DFT results

- Cu3NiO5 [P-1, #2]: r2SCAN+U maximum atomic magnetic moment μ_max 1.50 Bohr magnetons, saturation magnetisation μ_0M_s 0.00 T, magnitude of the spin polarisation P at the Fermi energy 0.00 %, energy gain of the FM state over the most stable alternative spin configuration -9 meV per magnetic atom
- AgCrO4V [P-1, #2]: r2SCAN+U maximum atomic magnetic moment μ_max 2.42 Bohr magnetons, saturation magnetisation μ_0M_s 0.00 T, magnitude of the spin polarisation P at the Fermi energy 0.00 %, energy gain of the FM state over the most stable alternative spin configuration -32 meV per magnetic atom
- brezinaite (Cr3S4): DFT (r2SCAN) maximum atomic magnetic moment μ_max 3.20 Bohr magnetons, saturation magnetisation μ_0M_s 0.00 T, magnitude of the spin polarisation P at the Fermi energy 0.00 %, energy gain of the FM state over the most stable alternative spin configuration -9 meV per magnetic atom [experiment: ordered moment = 2.3 μB (monoclinic, for Cr, neutron diffraction)]
- Al5Mn8V11 [Cmmm, #65]: DFT (r2SCAN) (remark: the magnetic order is undecided) maximum atomic magnetic moment μ_max 3.09 Bohr magnetons, saturation magnetisation μ_0M_s 0.44 T, magnitude of the spin polarisation P at the Fermi energy 28 %
- Fe3Mn4Mo [R-3m, #166]: DFT (r2SCAN) maximum atomic magnetic moment μ_max 3.65 Bohr magnetons, saturation magnetisation μ_0M_s 0.00 T, magnitude of the spin polarisation P at the Fermi energy 0.00 %, energy gain of the FM state over the most stable alternative spin configuration -116 meV per magnetic atom
- Al8Fe7 [P4/mmm, #123]: DFT (PBEsol) maximum atomic magnetic moment μ_max 1.11 Bohr magnetons, saturation magnetisation μ_0M_s 0.32 T, magnitude of the spin polarisation P at the Fermi energy 77 %, energy gain of the FM state over the most stable alternative spin configuration 4 meV per magnetic atom
- CrO5Si2 [C2/m, #12]: r2SCAN+U maximum atomic magnetic moment μ_max 2.92 Bohr magnetons, saturation magnetisation μ_0M_s 0.00 T, energy gain of the FM state over the most stable alternative spin configuration -157 meV per magnetic atom
- O3Rh4 [P-4m2, #115]: DFT (r2SCAN) (remark: the magnetic order is undecided) maximum atomic magnetic moment μ_max 0.06 Bohr magnetons, saturation magnetisation μ_0M_s 0.02 T, magnitude of the spin polarisation P at the Fermi energy 2 %, energy gain of the FM state over the most stable alternative spin configuration 0.0 meV per magnetic atom
- Al3CrRu [P4mm, #99]: DFT (r2SCAN) maximum atomic magnetic moment μ_max 3.26 Bohr magnetons, saturation magnetisation μ_0M_s 0.00 T, magnitude of the spin polarisation P at the Fermi energy 0.00 %, energy gain of the FM state over the most stable alternative spin configuration -143 meV per magnetic atom
- Cu2VW [Ibam, #72]: DFT (r2SCAN) maximum atomic magnetic moment μ_max 1.37 Bohr magnetons, saturation magnetisation μ_0M_s 0.00 T, magnitude of the spin polarisation P at the Fermi energy 0.00 %, energy gain of the FM state over the most stable alternative spin configuration -66 meV per magnetic atom
- Cr2Ge3Sn2Ti4 [Ibam, #72]: DFT (r2SCAN) maximum atomic magnetic moment μ_max 2.76 Bohr magnetons, saturation magnetisation μ_0M_s 0.00 T, magnitude of the spin polarisation P at the Fermi energy 0.00 %, energy gain of the FM state over the most stable alternative spin configuration -146 meV per magnetic atom
- Cu2FeHf [R3m, #160]: DFT (r2SCAN) (remark: the magnetic order is undecided) maximum atomic magnetic moment μ_max 2.30 Bohr magnetons, saturation magnetisation μ_0M_s 0.00 T, magnitude of the spin polarisation P at the Fermi energy 0.00 %, energy gain of the FM state over the most stable alternative spin configuration -2 meV per magnetic atom
- Mn2RhSi [I-4m2, #119]: DFT (r2SCAN) maximum atomic magnetic moment μ_max 3.55 Bohr magnetons, saturation magnetisation μ_0M_s 0.00 T, magnitude of the spin polarisation P at the Fermi energy 0.00 %, energy gain of the FM state over the most stable alternative spin configuration -248 meV per magnetic atom
- Al2CrLi5Nb2O10 [R-3m, #166]: DFT (r2SCAN) maximum atomic magnetic moment μ_max 2.36 Bohr magnetons, saturation magnetisation μ_0M_s 0.00 T, energy gain of the FM state over the most stable alternative spin configuration -91 meV per magnetic atom
- La2NbO4 [I-42m, #121]: DFT (r2SCAN) maximum atomic magnetic moment μ_max 0.16 Bohr magnetons, saturation magnetisation μ_0M_s 0.00 T, energy gain of the FM state over the most stable alternative spin configuration -13 meV per magnetic atom
- Ga5Mn2 [P4/mbm, #127]: DFT (r2SCAN) (remark: the magnetic order is undecided) maximum atomic magnetic moment μ_max 2.87 Bohr magnetons, saturation magnetisation μ_0M_s 0.58 T, magnitude of the spin polarisation P at the Fermi energy 27 %, energy gain of the FM state over the most stable alternative spin configuration 1 meV per magnetic atom [experiment: ordered moment = 1.777 μB (for Mn, neutron diffraction), saturation moment per atom = 0.3871 μB (magnetisation measurement)]
- Ge3Ru8SiTi3V [Pm-3m, #221]: DFT (r2SCAN) (remark: the magnetic order is undecided) maximum atomic magnetic moment μ_max 1.07 Bohr magnetons, saturation magnetisation μ_0M_s 0.06 T, magnitude of the spin polarisation P at the Fermi energy 90 %, energy gain of the FM state over the most stable alternative spin configuration 1 meV per magnetic atom
- Pt3U [Pm-3m, #221]: DFT (r2SCAN) maximum atomic magnetic moment μ_max 2.00 Bohr magnetons, saturation magnetisation μ_0M_s 0.35 T, magnitude of the spin polarisation P at the Fermi energy 93 %, energy gain of the FM state over the most stable alternative spin configuration 17 meV per magnetic atom [experiment: Pt3U (phase not stated): ordered moment = 0.02 μB (for U, weak antiferromagnetic order, low temperature)]
- HfZr3Re6Zn2 [P3m1]: DFT (r2SCAN) (remark: the magnetic order is undecided) maximum atomic magnetic moment μ_max 0.15 Bohr magnetons, saturation magnetisation μ_0M_s 0.02 T, magnitude of the spin polarisation P at the Fermi energy 4 %
- Li2N11Sc6V2YZr [Pm, #6]: DFT (r2SCAN) maximum atomic magnetic moment μ_max 1.36 Bohr magnetons, saturation magnetisation μ_0M_s 0.07 T, magnitude of the spin polarisation P at the Fermi energy 30 %, energy gain of the FM state over the most stable alternative spin configuration -60 meV per magnetic atom
- BaO4Ru [I41/amd, #141]: DFT (r2SCAN) maximum atomic magnetic moment μ_max 0.79 Bohr magnetons, saturation magnetisation μ_0M_s 0.00 T, energy gain of the FM state over the most stable alternative spin configuration -21 meV per magnetic atom
- BaNbSe5Zr [P1, #1]: DFT (r2SCAN) maximum atomic magnetic moment μ_max 0.80 Bohr magnetons, saturation magnetisation μ_0M_s 0.00 T, magnitude of the spin polarisation P at the Fermi energy 0.00 %
- K2NbSe3 [C2/m, #12]: r2SCAN+rVV10 (remark: the magnetic order is undecided) maximum atomic magnetic moment μ_max 0.81 Bohr magnetons, saturation magnetisation μ_0M_s 0.07 T, magnitude of the spin polarisation P at the Fermi energy 100 %, energy gain of the FM state over the most stable alternative spin configuration 3 meV per magnetic atom
- Y2RuO7 [P-1]: r2SCAN+rVV10 (remark: the magnetic order is undecided) maximum atomic magnetic moment μ_max 1.57 Bohr magnetons, saturation magnetisation μ_0M_s 0.00 T, energy gain of the FM state over the most stable alternative spin configuration -18 meV per magnetic atom
- Fe3Sn4V3 [Cm, #8]: DFT (r2SCAN) (remark: the magnetic order is undecided) maximum atomic magnetic moment μ_max 2.75 Bohr magnetons, saturation magnetisation μ_0M_s 0.00 T, magnitude of the spin polarisation P at the Fermi energy 0.00 %, energy gain of the FM state over the most stable alternative spin configuration -30 meV per magnetic atom
- Mn4Nb4P4Ta [I4/m, #87]: DFT (r2SCAN) maximum atomic magnetic moment μ_max 2.39 Bohr magnetons, saturation magnetisation μ_0M_s 0.00 T, magnitude of the spin polarisation P at the Fermi energy 0.00 %, energy gain of the FM state over the most stable alternative spin configuration -35 meV per magnetic atom
- GaMoO4Zn [P4322, #95]: DFT (r2SCAN) maximum atomic magnetic moment μ_max 1.13 Bohr magnetons, saturation magnetisation μ_0M_s 0.00 T, energy gain of the FM state over the most stable alternative spin configuration -249.2 meV per magnetic atom
- MgMnO4Sc [P4122, #91]: r2SCAN+U maximum atomic magnetic moment μ_max 3.35 Bohr magnetons, saturation magnetisation μ_0M_s 0.00 T, energy gain of the FM state over the most stable alternative spin configuration -5 meV per magnetic atom
- Al4Co5 [I4/mmm, #139]: DFT (r2SCAN) (remark: the magnetic order is undecided) maximum atomic magnetic moment μ_max 1.74 Bohr magnetons, saturation magnetisation μ_0M_s 0.33 T, magnitude of the spin polarisation P at the Fermi energy 44 %, energy gain of the FM state over the most stable alternative spin configuration 3 meV per magnetic atom
- Y2ZnRuO6 [Ibca]: DFT (r2SCAN) maximum atomic magnetic moment μ_max 1.17 Bohr magnetons, saturation magnetisation μ_0M_s 0.00 T, energy gain of the FM state over the most stable alternative spin configuration -4 meV per magnetic atom
- FFeO [Pnma, #62]: r2SCAN+U maximum atomic magnetic moment μ_max 3.86 Bohr magnetons, saturation magnetisation μ_0M_s 0.00 T, energy gain of the FM state over the most stable alternative spin configuration -216 meV per magnetic atom [experiment: FFeO (P42/mnm): ordered moment = 4.8 μB (for Fe, 4.2 K)]
- Cr2Si2Th [I4/mmm, #139]: DFT (r2SCAN) maximum atomic magnetic moment μ_max 3.01 Bohr magnetons, saturation magnetisation μ_0M_s 0.00 T, magnitude of the spin polarisation P at the Fermi energy 0.00 %, energy gain of the FM state over the most stable alternative spin configuration -333 meV per magnetic atom [experiment: ordered moment = 1.2 μB (for Cr, give or take 0.15, at 1.5 K, by neutron diffraction, on a powder)]